Computed values

1. tetragonal P₄As in #139: MACE-MPA-0 (machine-learned potential) formation energy from the elements 0.37 eV/atom
2. 15R-ZnS in R3m: SevenNet-0 (machine-learned potential) V/N 20.3 Å³/atom; vs observed: volume = 19.85 Å³/atom (15-layer polytype, diffraction)